| formula | symmetry | system | theory | remark | result | experiment |
|---|---|---|---|---|---|---|
| InAl2N2Sb | P3m1 | - | r2SCAN | doubtful: it includes the strain energy of another functional's geometry | formation energy -0.26 eV per atom | - |
| AmOI | - | sheet | PBEsol+U | - | largest spin moment on one atom 6.113 μB | - |
| Co7In | Fm-3m | at 5 GPa | PBEsol | - | net magnetic moment 1.26 μB per atom | - |
| orthorhombic MnPt$_7$ | Cmmm, no. 65 | (001) biaxial strain, ε$_∥$ = +1.5%, ε$_⊥$ = 0 | PBEsol | - | calculated band gap 0.00 eV | - |
| tetragonal HfMnAg | I4mm, no. 107 | - | HSE06 | - | density of states within about 0.2 eV of the Fermi level 0.413 states/eV per atom; spin polarisation near the Fermi level -56.30 %; largest spin moment on one atom 3.852 μB | - |
| C10H8N6 | P21 | - | HLE16 | - | calculated band gap 3.91 eV | - |
| MgZr3Ir2NiZn2 | Amm2 | - | r2SCAN | - | density 9.451 g/cm³; mean distance to the nearest neighbour 2.595 Å; lattice constant a 3.451 Å; lattice constant b 12.52 Å; lattice constant c 7.090 Å; mean distance from the Zn site to its 2 nearest neighbours 2.448 Å | - |
| triclinic C$_{18}$H$_4$F$_4$N$_4$S$_4$ | P$\bar{1}$, no. 2 | - | r²SCAN+D4 | - | volume 12.1 Å³ per atom | volume = 12.15 Å³/atom (93 K, diffraction) |
| tetragonal Al$_4$GaP$_5$ | I$\bar{4}$, no. 82 | same cell size and shape as Al$_4$GaAs$_5$ | PBEsol | - | elastic constant C13 28.96 GPa; elastic constant C33 94.73 GPa; elastic constant C44 53.15 GPa; Poisson's ratio (Hill average) 0.165; longitudinal speed of sound in a polycrystal 6.731 km/s; transverse speed of sound in a polycrystal 4.263 km/s | - |
| BaAl4O7 | C2/c | +2.4% uniaxial strain along [001] | PBEsol | - | energy relative to the unstrained cell 3.723 meV/atom; uniaxial stress, positive in tension 3.773 GPa | - |
| triclinic C$_6$H$_6$In$_2$F$_2$O$_4$ | P$\bar{1}$, no. 2 | P = 0.5 GPa | r²SCAN+D3(BJ) | - | mean electron effective mass 0.94 electron masses | - |
| monoclinic Hg$_3$SeTe$_2$ | C2, no. 5 | - | PBEsol | - | volume 28.4 Å³ per atom | - |
| orthorhombic Ba$_3$Ge$_4$ | Cmmm, no. 65 | (001) in-plane biaxial strain of -0.5% | PBEsol | - | energy relative to the unstrained cell 0.268 meV/atom; mean in-plane stress, positive in tension -0.295 GPa | - |
| orthorhombic Rb$_3$SbO$_4$ | Imm2, no. 44 | - | HSE06 | - | mean electron effective mass 0.46 electron masses | - |
| alpha-silver gallium oxide | - | +0.8% [0001] uniaxial strain | HSE06 | - | lattice constant a 2.997 Å; lattice constant c 18.72 Å; density 7.169 g/cm³; mean distance to the nearest neighbour 2.030 Å; shortest distance from Ag to its first shell of neighbours 2.111 Å; longest distance from Ag to its first shell of neighbours 2.111 Å | unstrained AgGaO2 (3-layer polytype, R-3m): a = 2.989, c = 18.534 Å (powder) |
| orthorhombic CsY$_2$Br$_7$ | Cmmm, no. 65 | - | PBEsol | - | mean electron effective mass 0.87 electron masses | - |